At the rev-vdW-DF2 level, Sn<sub>3</sub>CdO<sub>4</sub> [#12] (+2.4% biaxial strain in the (001) plane) shows a cell length a of 5.014 angstrom, a b of 4.744 angstrom, a lattice constant c of 22.84 angstrom, a ρ<sub>calc</sub> of 6.523 g/cc, a mean distance to the closest neighbouring atom of 2.192 angstrom and a shortest center-to-vertex distance in the Sn coordination polyhedron of 2.150 angstrom.

According to GGA-PBEsol, Fe3Li3Se4 [Cm] has a cell length a of 9.892 angstrom, a b of 9.421 angstrom, a lattice constant c of 3.768 angstrom, a ρ<sub>calc</sub> of 4.774 g/cc, a mean distance to the closest neighbouring atom of 2.412 angstrom and a β angle of the conventional unit cell of 92.58 degrees.

According to DFT-LDA, Sn<sub>2</sub>AsI [#166] (at 1.5 GPa) has a cell length a of 4.190 angstrom, a lattice constant c of 21.98 angstrom, a ρ<sub>calc</sub> of 6.550 g/cc, a mean distance to the closest neighbouring atom of 2.940 angstrom, a shortest center-to-vertex distance in the Sn coordination polyhedron of 2.832 angstrom and a largest Sn–ligand distance in the first coordination shell of 2.832 angstrom.

At the DFT-LDA level, NiFe [#221] shows a cell length a of 2.768 angstrom, a ρ<sub>calc</sub> of 8.968 g/cc and a mean distance to the closest neighbouring atom of 2.397 angstrom. In experiments on NiFe (tetrataenite, P4/mmm), the density is 8.28 g/cm³.

At the GGA-PBEsol level, ordered Sn<sub>0.5</sub>Si<sub>0.5</sub>C [#160] (+1.6% biaxial strain in the (0001) plane) shows a cell length a of 3.376 angstrom, a lattice constant c of 16.30 angstrom, a ρ<sub>calc</sub> of 5.291 g/cc, a mean distance to the closest neighbouring atom of 1.963 angstrom, a shortest center-to-vertex distance in the C coordination polyhedron of 1.854 angstrom and a largest C–ligand distance in the first coordination shell of 2.199 angstrom.

According to r²SCAN, TaNbW<sub>2</sub>C<sub>4</sub> [#10] (-0.5% biaxial strain in the (100) plane) has a cell length a of 5.422 angstrom, a b of 3.113 angstrom, a lattice constant c of 5.387 angstrom, a ρ<sub>calc</sub> of 13.35 g/cc, a mean distance to the closest neighbouring atom of 2.194 angstrom and a shortest center-to-vertex distance in the W coordination polyhedron of 2.184 angstrom.

According to r²SCAN, a two-dimensional structure of SnGeBi<sub>4</sub>Se<sub>8</sub> has a cell length a of 4.105 angstrom, a b of 7.111 angstrom, a mean distance to the closest neighbouring atom of 2.826 angstrom, a vertical distance between the top and bottom atoms of 10.96 angstrom, a shortest center-to-vertex distance in the Sn coordination polyhedron of 2.781 angstrom and a largest Sn–ligand distance in the first coordination shell of 2.814 angstrom.

According to GGA-PBEsol, iron thiogermanate [#227] has a cell length a of 9.621 angstrom, a ρ<sub>calc</sub> of 4.662 g/cc, a mean distance to the closest neighbouring atom of 2.265 angstrom, a shortest center-to-vertex distance in the S coordination polyhedron of 2.245 angstrom and a largest S–ligand distance in the first coordination shell of 2.383 angstrom.

At the GGA-PBEsol level, TiWN<sub>2</sub> [#166] (at 6 GPa) shows a cell length a of 2.961 angstrom, a lattice constant c of 14.94 angstrom, a ρ<sub>calc</sub> of 11.41 g/cc, a mean distance to the closest neighbouring atom of 2.098 angstrom, a shortest center-to-vertex distance in the Ti coordination polyhedron of 2.080 angstrom and a largest Ti–ligand distance in the first coordination shell of 2.080 angstrom.

According to DFT-LDA, SrAu2O4 [I41/a] has a cell length a of 6.093 angstrom, a lattice constant c of 10.10 angstrom, a ρ<sub>calc</sub> of 9.668 g/cc and a mean distance to the closest neighbouring atom of 2.071 angstrom. Experiment gives it a = 6.183, c = 10.17 Å (powder X-ray diffraction).

According to GGA-PBEsol, In<sub>2</sub>Ga<sub>3</sub>AlAs<sub>6</sub> [#156] (+1% biaxial strain in the (0001) plane) has a cell length a of 4.147 angstrom, a lattice constant c of 20.07 angstrom, a ρ<sub>calc</sub> of 5.085 g/cc, a mean distance to the closest neighbouring atom of 2.486 angstrom, a shortest center-to-vertex distance in the As coordination polyhedron of 2.446 angstrom and a largest As–ligand distance in the first coordination shell of 2.631 angstrom.

According to GGA-PBEsol, ordered InAs<sub>0.5</sub>Sb<sub>0.5</sub> [#115] (+1% biaxial strain in the (001) plane) has a cell length a of 4.510 angstrom, a lattice constant c of 6.220 angstrom, a ρ<sub>calc</sub> of 5.595 g/cc, a mean distance to the closest neighbouring atom of 2.711 angstrom, a shortest center-to-vertex distance in the Sb coordination polyhedron of 2.800 angstrom and a largest Sb–ligand distance in the first coordination shell of 2.800 angstrom.